Computed values

At the PET-OMat-S (machine-learned potential) level, Hf7V (P-6m2) (remark: without LO-TO splitting) shows a highest Γ-point phonon frequency of 221 cm⁻¹.

According to DFT-r2SCAN, TiRuIrAl (P4mm) (+1.2% biaxial strain in the (110) plane) (remark: without LO-TO splitting) has a highest Γ-point phonon frequency of 400 cm⁻¹.

Experiment gives LaNbO4 (monoclinic fergusonite, C2/c) a highest zone-centre phonon of 803.4 cm⁻¹ (powder, 300 K, Raman spectroscopy). According to PET-MAD-S 1.6 (machine-learned potential), lanthanum orthoniobate (LaNbO4) (I41/a) (remark: without LO-TO splitting) has a highest Γ-point phonon frequency of 759 cm⁻¹.

According to DFT-PBEsol, SrHF (F-43m) (+0.75% biaxial strain in the (001) plane) (remark: without LO-TO splitting) has a highest Γ-point phonon frequency of 828 cm⁻¹.